1. (Fe<sub>0.25</sub>Rh<sub>0.75</sub>)<sub>2</sub>MnAl in Fm-3m, random alloy: r2SCAN meta-GGA volume 13 A^3/atom
2. tetragonal Fe<sub>2</sub>As in P4/nmm: r2SCAN meta-GGA volume 14 A^3/atom [lab value: volume = 13.10 Å³/atom (diffraction)]